Computed values

## Hf₉Ti₂Sn₅O₃₂ (P2, no. 3)
r²SCAN results
shear modulus μ: 84 GPa
modulus of elasticity in tension: 220 GPa

## ErLuTe₂ (R3̄m, no. 166)
r²SCAN results
formation energy from the elements: -1.32 eV/atom

## RuBeSi (I4mm), (110) surface
r²SCAN results
surface energy per unit area: 1.97 J/m2

## LaTe (P6̄m2, no. 187), wavelength: 633, thickness: 10
PBEsol results
red–green coordinate a*: -4
yellowness (b*): -10
chroma C*: 11
planar-surface α_s: 65 %
light transmittance τ_v of a layer of thickness 10 nm under daylight illumination: 65 %
hyperbolic bandwidth: 0.00 eV

## Hf3TaC4 (Pm-3m)
r²SCAN results
computed band gap: 0.00 eV

## HfSi (F4̄3m, no. 216)
HSE06+D3 results
remark: without LO-TO splitting
maximum zone-center phonon frequency (no LO-TO splitting): 318 1/cm

## LiTaO2 (R3m), temperature: 300, grain: 20
Boltzmann equation in the hybrid HSE06 results
average lattice thermal conductivity at 300 K from the Boltzmann transport equation (HSE06): 21.79 W m-1 K-1
smallest eigenvalue of κ_lat (HSE06, phonon BTE, T = 300 K): 5.87 W m-1 K-1
highest-to-lowest directional ratio of lattice thermal conductivity κ_l at 300 K obtained by solving the BTE with HSE06: 5.06
phonon ⟨Γ/ω⟩ at 300 K (HSE06, BTE): 2.48 %
wave-like tunneling fraction of κ_L at 300 K from the Boltzmann transport equation with HSE06: 0.71 %
κ_l,avg (HSE06, T = 300 K, grain size 20 nm): 8.3 W m-1 K-1

## HfTiS6 (P-1)
rev-vdW-DF2 results
net magnetization: 0.00 μB/atom

## orthorhombic As
r2SCAN+D4 results
cell volume per atom: 23.7 Å³/atom
experiment: volume 22.43 Å³/atom (diffraction)

## Be₇SiN₆ (Pmm2, no. 25), temperature: 300
Boltzmann equation in the hybrid HSE06 results
average lattice thermal conductivity at 300 K from the Boltzmann transport equation (HSE06): 46.40 W m-1 K-1
smallest eigenvalue of κ_lat (HSE06, phonon BTE, T = 300 K): 34.08 W m-1 K-1
highest-to-lowest directional ratio of lattice thermal conductivity κ_l at 300 K obtained by solving the BTE with HSE06: 1.91
phonon ⟨Γ/ω⟩ at 300 K (HSE06, BTE): 0.64 %
wave-like tunneling fraction of κ_L at 300 K from the Boltzmann transport equation with HSE06: 1.06 %

## LaYO2(O2) (Cm), temperature: 300
HSE06 results
lattice part of the thermal conductivity parallel to c at 300 K (Boltzmann transport theory, HSE06 hybrid DFT): 5.93 W m-1 K-1

## Ti₆CN₅ (C2/m, no. 12)
r²SCAN results
calculated density: 5.33 g/cm^3
energy relative to competing phases: -6 meV/atom
atomisation energy per atom: 6.78 eV/atom
density of states at the Fermi energy: 0.34 per eV per atom

## FeCoPd₂ (P4/mmm, no. 123)
r²SCAN results
net magnetization: 1.47 μB/atom

## Be4GeTe5 (P3m1)
r2SCAN+rVV10 results
calculated density: 5.26 g/cm^3
energy relative to competing phases: 44 meV/atom
atomisation energy per atom: 3.55 eV/atom

## WTe2 (P63/mmc), temperature: 300, grain: 50
Boltzmann equation in PET-MAD, on a structure that the potential relaxed and DFT didn't results
average lattice thermal conductivity at 300 K for a grain size of 50 nm (BTE, machine-learning potential): 2.40 W m-1 K-1

## Nb₂CH (R3̄m, no. 166), spin-orbit: if heavy
r²SCAN results
logarithmic moment ω_log of the Eliashberg spectral function at the r2SCAN level, after any spin-orbit correction: 28.7 meV
intrinsic London penetration depth from r²SCAN, with any correction for spin-orbit coupling: 45 nm
r2SCAN superconducting coherence length in the clean limit, including any spin-orbit correction: 233 nm
spread of the SC gap Δ(k) over the FS (r2SCAN, incl. any SOC correction): 75 %
r2SCAN λ⟨ω²⟩ with spin-orbit correction where applied: 1033 meV²
thermodynamic critical field H_c at 0 K: 25 mT